Computed values

According to DFT (HSE06), monoclinic VTi2O4 [C2/m, monoclinic] (start: HSE06) has a bandgap of the HSE06 calculation used as input to G0W0 of 2.11 eV. According to r²SCAN0, monoclinic Ga2Sr3O6 [P2_1/c, monoclinic] has a calculated direct band gap of 5.42 eV, a mass per unit volume of 4.68 g cm⁻³ and an E_hull (compound itself excluded from the hull) of 82 meV/atom. At the r2SCAN level, tetragonal cobalt digermanide [I4/mcm, tetragonal] shows a rigidity modulus of 80 GPa and an elastic modulus (E) of 203 GPa. At the r²SCAN+DMFT at 600 K with a fixed double counting, paramagnetic level, tetragonal Bi2ZnTi4 [I4/mcm, tetragonal] shows a DMFT-calculated electronic gap of the paramagnet of 0.0 eV, a DMFT quasiparticle mass enhancement m*/mb of 1.45, a DMFT electronic specific heat coefficient per formula unit of 32.9 mJ/(mol K²), a largest unscreened (instantaneous) local moment along one axis within DMFT of 1.70 μB and a maximum persistent local magnetic moment along one axis in the paramagnetic state (DMFT) of 0.45 μB. At the HSE06 level, orthorhombic GaLiNa2As2 [Cmce, orthorhombic] shows a calculated band gap Eg of 1.47 eV. According to r²SCAN+U, cubic SnNi2O4 [Fd-3m, cubic] has a ΔHf of -1.48 eV atom⁻¹. According to r2SCAN, Sc3Ir4Zn [P4/mmm] has a Fermi-level DOS projected onto iridium d orbitals of 0.1956 per eV per Ir atom. According to r2SCAN, orthorhombic Co3Mn5 [Cmmm, orthorhombic] has a V/N of 12.2 Å³ per atom. According to G0W0 from HSE06 with spin-orbit coupling, rhombohedral Ge3Te4 [R-3m, rhombohedral] has a signed inversion gap at the G0W0 level (negative when bands are inverted) of -0.38 eV and a G0W0 class margin of 0.38 eV. At the r2SCAN level, tetragonal Al2AuNb [P4/mmm, tetragonal] shows a mass per unit volume of 8.74 g cm⁻³, an E_hull (compound itself excluded from the hull) of 176 meV/atom, an atomisation energy per atom of 4.58 eV atom⁻¹ and a total DOS at the Fermi energy of 0.34 per eV per atom. According to r2SCAN, cubic InLiK2F6(111) [Fm-3m, cubic] has a surface formation energy of 0.44 J m⁻². In the lab, Y2Si2O7 (P21/m) shows a volume of 12.79 Å³/atom (diffraction). According to HSE06, Y2Si2O7 [P21/m] has a V/N of 12.9 Å³ per atom. Measurements on SnTe (Fm-3m) find a band gap of 0.2 eV. According to HSE06, SnTe [Pnma] has a calculated band gap Eg of 0.47 eV. According to r2SCAN, orthorhombic CrThB4 [Pbam, orthorhombic] has a maximum atomic magnetic moment μ_max of 1.46 μB, a magnetic polarization J of 0.00 T, a spin polarization ratio at the Fermi energy (absolute value) of 0.00 % and an energy of the lowest non-ferromagnetic order relative to the ferromagnetic state of -10 meV per magnetic atom. According to r2SCAN, gamma-magnesium hydride has a net magnetization of 0.00 Bohr magnetons per atom. According to r²SCAN+U, triclinic Li2MnCO7P [P-1, triclinic] has a V/N of 10.9 Å³ per atom. According to r²SCAN+rVV10, trigonal In2Mg2Te5 [P-3m1, trigonal] has a ΔHf of -0.68 eV atom⁻¹. At the HSE06 level, tetragonal SnAlLiS4 [I-4, tetragonal] shows a calculated direct band gap of 3.71 eV. At the r2SCAN level, orthorhombic EuSr2As4 [Fdd2, orthorhombic] (remark: the magnetic order is undecided) shows a maximum atomic magnetic moment μ_max of 6.79 μB, a magnetic polarization J of 0.42 T, a spin polarization ratio at the Fermi energy (absolute value) of 94 % and an energy of the lowest non-ferromagnetic order relative to the ferromagnetic state of 2 meV per magnetic atom. According to r2SCAN, trigonal MgY6Si2Se14 [P3, trigonal] has a net magnetization of 0.00 Bohr magnetons per atom. At the HSE06 level, tetragonal Pb2RbF5 [I4/mcm, tetragonal] shows a calculated direct band gap of 5.25 eV and a calculated Eg (with SOC) of 4.97 eV. At the r2SCAN level, tetragonal Ga2PtPdLa(112) [P4/nmm, tetragonal] shows a surface formation energy of 1.14 J m⁻². According to r2SCAN, monoclinic SnEuI4(001) [P2_1, monoclinic] has an ionization potential (IP) of 4.11 eV. At the the RPA on the spins' coupling (on r²SCAN+U's orbitals) level, orthorhombic ordered W0.5Mo0.5O2 [Cmmm, orthorhombic] shows an E_AFM − EFM (RPA) of 6 meV per magnetic atom. According to r2SCAN, rhombohedral Zr5Ga2N3 [R-3m, rhombohedral] has a ΔHf of -1.40 eV atom⁻¹. At the r2SCAN level, orthorhombic Co5MoTi6 [Immm, orthorhombic] shows a calculated band gap Eg of 0.00 eV. According to r2SCAN, Ti4AlN3 MAX phase has a logarithmic average phonon frequency ω_log in r2SCAN of 36.3 meV and a twice the first moment of the Eliashberg function α²F(ω) in r2SCAN of 240 meV². At the r2SCAN level, tetragonal MnTiH4 [P4/mmm, tetragonal] shows a mass per unit volume of 4.31 g cm⁻³, an E_hull (compound itself excluded from the hull) of 11 meV/atom, an atomisation energy per atom of 3.16 eV atom⁻¹ and a total DOS at the Fermi energy of 0.23 per eV per atom. As measured, CoTeO3 (Pnma) has a Néel temperature of 78 K (from the magnetic susceptibility). At the r²SCAN fit to orders, Monte Carlo level, orthorhombic cobalt tellurite [Pnma, orthorhombic] (transition: Néel) shows a T_N (fit to magnetic configurations) of 44 K. According to PBEsol, orthorhombic magnesium tetraboride [Pnma, orthorhombic] has a net magnetization of 0.00 Bohr magnetons per atom. According to r2SCAN, Ni8Ir [I4/mmm] has a bulk elastic modulus of 231 GPa. According to r2SCAN, trigonal CaSiTeO6(2-1-12) [P312, trigonal] has a surface formation energy of 1.19 J m⁻².